{"compound": "CuCNS", "space_group": "P6₃mc, No. 186", "method": "BEEF-vdW", "computed smallest direct gap [eV]": 2.349, "measured": "CuCNS (rhombohedral beta-CuCNS, R3m): smallest direct gap = 3.84 eV (film, UV-vis absorption)"}
{"compound": "BaAs₂Bi", "space_group": "C2/m, No. 12", "method": "HLE17", "computed smallest direct gap [eV]": 0.796}
{"compound": "SrYF₅", "space_group": "P1̄, No. 2", "method": "HSE", "computed smallest direct gap [eV]": 7.845}
{"compound": "ZnSiN2", "space_group": "I-42d", "system": "at 5 GPa", "method": "HSE", "computed smallest direct gap [eV]": 4.832}
{"compound": "double perovskite LiLa₂NbO₆", "system": "-1% biaxial strain in the (001) plane", "method": "WC", "computed smallest direct gap [eV]": 3.560}
{"compound": "In₃Ga₂P₂As₃", "space_group": "R3m, No. 160", "method": "r²SCAN", "computed smallest direct gap [eV]": 0.321}
{"compound": "TlSe-type KInS2", "space_group": "I4/mcm", "method": "CAM-B3LYP", "computed smallest direct gap [eV]": 5.996}
{"compound": "KRhS2", "space_group": "R-3m", "method": "evGW@r²SCAN", "computed smallest direct gap [eV]": 0.633}
{"compound": "LiO (lithium peroxide)", "space_group": "P6̄2m, No. 189", "system": "at 9 GPa", "method": "M11", "computed smallest direct gap [eV]": 11.22, "measured": "LiO (P63/mmc) at ambient pressure: optical gap = 3.0 eV (powder, 295 K, UV/Vis diffuse reflectance)"}
{"compound": "CaMgGe", "space_group": "F4̄3m, No. 216", "method": "DD-r²SCANH", "computed smallest direct gap [eV]": 1.792}
{"compound": "Al₃PSb₂", "space_group": "I4̄m2, No. 119", "system": "-4.5% biaxial strain in the (001) plane", "method": "r²SCAN", "computed smallest direct gap [eV]": 1.072}
{"compound": "chalcopyrite zinc tin arsenide", "system": "-0.5% biaxial strain in the (001) plane", "method": "evGW@r²SCAN", "computed smallest direct gap [eV]": 0.682, "measured": "unstrained ZnSnAs2 (I-42d): band gap = 0.59 eV (single crystal)"}
{"compound": "Cu₂TiF₆", "space_group": "P3̄1m, No. 162", "method": "r²SCANh", "computed smallest direct gap [eV]": 1.617}
{"compound": "ZrTiO4", "space_group": "C2", "system": "-3% biaxial strain in the (001) plane", "method": "evGW0@PBEsol", "computed smallest direct gap [eV]": 5.047, "measured": "unstrained ZrTiO4 (alloy, Pbcn): band gap = 3.65 eV (diffuse reflectance at room temperature)"}
{"compound": "SnGe₄SiN₈", "space_group": "R3m, No. 160", "method": "BLYP", "computed smallest direct gap [eV]": 1.709}
{"compound": "BaTa2As2O11", "space_group": "R-3m", "system": "+2.4% biaxial strain in the (11-20) plane", "method": "evGW@r²SCAN", "computed smallest direct gap [eV]": 5.618}
{"compound": "ZnO (zinc oxide)", "space_group": "P6₃mc, No. 186", "system": "+0.5% biaxial strain in the (11-20) plane", "method": "GW (G₀W₀@r²SCAN)", "computed smallest direct gap [eV]": 2.199, "measured": "unstrained ZnO (wurtzite, P63mc): band gap = 3.37 eV (bulk)"}
{"compound": "MgHg2Zn2Te5", "space_group": "I-4m2", "method": "DD-r²SCANH", "computed smallest direct gap [eV]": 1.244}
{"compound": "baddeleyite (zirconium dioxide)", "system": "-3.6% uniaxial strain along [010]", "method": "GW (G₀W₀@HSE06)", "computed smallest direct gap [eV]": 6.082, "measured": "unstrained ZrO2 (monoclinic, P21/c): smallest direct gap = 5.3 eV (electron energy loss spectroscopy)"}
{"compound": "Sr2SSe", "space_group": "P4/mmm", "system": "-2.25% biaxial strain in the (110) plane", "method": "RS-DDH", "computed smallest direct gap [eV]": 3.501}
{"compound": "InGaZnO₄ (IGZO)", "space_group": "R3m, No. 160", "system": "+1% biaxial strain in the (0001) plane", "method": "HSE", "computed smallest direct gap [eV]": 2.947, "measured": "unstrained InGaZnO4 (R-3m): band gap = 3.5 eV (single crystal)"}
{"compound": "Hg3ZnS3Te", "space_group": "Pm", "system": "on the lattice of Cd3ZnS3Te", "method": "HSE", "computed smallest direct gap [eV]": 0.578}
{"compound": "SnPtS2Se2", "space_group": "P-3m1", "method": "HSE06+D3(BJ)", "computed smallest direct gap [eV]": 1.729}
{"compound": "CrSnO₄", "space_group": "P2₁3, No. 198", "system": "on the lattice of WSnO4", "method": "HSE", "computed smallest direct gap [eV]": 3.354}
{"compound": "Ge", "space_group": "P42/mnm", "method": "SCAN", "computed smallest direct gap [eV]": 1.050}
{"compound": "Cu₂GaAlO₄", "space_group": "P3̄m1, No. 164", "method": "rMGGAC", "remark": "doubtful: the run may have ended in a false, metastable or unconverged electronic or spin state", "computed smallest direct gap [eV]": 2.632}
{"compound": "Ba₃Hf₂SnO₉", "space_group": "P3̄m1, No. 164", "system": "on the lattice of Ba3Ti2SnO9", "method": "HISS+SOC", "computed smallest direct gap [eV]": 7.190}
{"compound": "Mg3ScGaO6", "space_group": "R3m", "method": "DD-r²SCANH", "computed smallest direct gap [eV]": 5.932}
{"compound": "Be₆S₅O", "space_group": "P31m, No. 157", "system": "-0.8% biaxial strain in the (0001) plane", "method": "r²SCAN", "computed smallest direct gap [eV]": 4.062}
{"compound": "CsAcTeSe", "space_group": "R3m", "system": "-1% uniaxial strain along [11-20]", "method": "HISS", "computed smallest direct gap [eV]": 3.243}
{"compound": "wurtzite BeTe", "space_group": "P63mc", "system": "at 1 GPa", "method": "GLLB-SC", "computed smallest direct gap [eV]": 4.001, "measured": "BeTe (zinc blende, F-43m) at ambient pressure: smallest direct gap = 4.1 eV (300 K, optical reflection)"}
{"compound": "Li₂LaYSe₄", "space_group": "P2/m, No. 10", "method": "HSE", "computed smallest direct gap [eV]": 2.445}